First-principles data

DFT (LDA) gives a 2D form of molybdenum ditelluride a calculated largest gap near EF of 1.031 eV and a calculated electronic gap between occupied and empty levels of 1.031 eV.
PBE0 predicts that RbKAuP (Amm2) has a calculated largest gap near EF of 2.228 eV and a calculated electronic gap between occupied and empty levels of 2.228 eV.
DFT-HSE06 predicts that neutral Li at an interstitial site (Liᵢ) in In₇AlP₈ (Fmm2) (calculated in a cell of 32 atoms) has a calculated largest gap near EF of 1.620 eV and a calculated electronic gap between occupied and empty levels of 0.000 eV.
optB88-vdW predicts that a Ca dopant on a Ba site (Ca_Ba) (site 1 of 2) in Ba₂ZnO₃ (C2/c) (1 out of 8) has a calculated largest gap near EF of 2.895 eV and a calculated electronic gap between occupied and empty levels of 2.895 eV.
vdW-DF-C09 predicts that neutral O at an interstitial site (Oᵢ) in InSbCl₆ (P312) (calculated in a cell of 24 atoms) has a calculated largest gap near EF of 2.423 eV and a calculated electronic gap between occupied and empty levels of 2.423 eV.
DD-r2SCANH predicts that Nb substituting for As in Ag3AsS4 (Pmn21) (1 in 4) has a calculated largest gap near EF of 1.998 eV and a calculated electronic gap between occupied and empty levels of 1.998 eV.
DFT-r2SCAN predicts that a Sn dopant on a Sb site (Sn_Sb) in Rb₃Na₂AuSb₂ (R3̄m) (1 out of 8) has a calculated largest gap near EF of 0.828 eV and a calculated electronic gap between occupied and empty levels of 0.000 eV.
vdW-DF3-opt1 gives a Ga dopant on a B site (Ga_B) in Sr₃B₂O₆ (R3̄c) (1 out of 8) a calculated largest gap near EF of 3.808 eV and a calculated electronic gap between occupied and empty levels of 3.808 eV.
DFT-PBEsol gives a Sb dopant on an As site (Sb_As) (site 3 of 4) in In₂Ga₂Al₃As₇ (Cm) (1 out of 14) a calculated largest gap near EF of 0.425 eV and a calculated electronic gap between occupied and empty levels of 0.425 eV.
DFT-HSE06 gives a neutral O vacancy (4-fold site) in CaWO4 (P2/c) (24-atom cell) a calculated largest gap near EF of 2.882 eV and a calculated electronic gap between occupied and empty levels of 2.128 eV.
Measurements on undoped SiTe (amorphous) find an optical gap of 1.24 eV (mobility edge to mobility edge transition, pump-probe reflectivity). rVV10 predicts that S substituting for Te in SiTe (Cmc21) (8.33% S) has a calculated largest gap near EF of 0.226 eV and a calculated electronic gap between occupied and empty levels of 0.226 eV.
Measurements on undoped TiS3 (P21/m) find a band gap of 1.0 eV. rVV10 predicts that a Zn dopant on a Ti site (Zn_Ti) in titanium trisulfide (P2₁/m) (1 out of 8) has a calculated largest gap near EF of 0.229 eV and a calculated electronic gap between occupied and empty levels of 0.000 eV.
AM05 predicts that Ca4PdO6 (R-3c) has a calculated largest gap near EF of 1.820 eV and a calculated electronic gap between occupied and empty levels of 1.820 eV.
r2SCAN0 predicts that NaC (Immm) has a calculated largest gap near EF of 5.671 eV and a calculated electronic gap between occupied and empty levels of 5.671 eV.
DFT-HSE06 gives a neutral Cl vacancy defect (v_Cl) in Rb₂GeCl₄Br₂ (I4/mmm) (calculated in a cell of 36 atoms) a calculated largest gap near EF of 1.912 eV, a calculated electronic gap between occupied and empty levels of 0.698 eV, a total spin moment per cell of 1 μ_B and a max. atomic spin moment ms of 0.233 μ_B.
revPBE0 gives a neutral As-on-Ga antisite (next to 1 As and 3 P) in In5Ga2P6As (R3m) (42-atom cell) a calculated largest gap near EF of 1.420 eV and a calculated electronic gap between occupied and empty levels of 1.420 eV.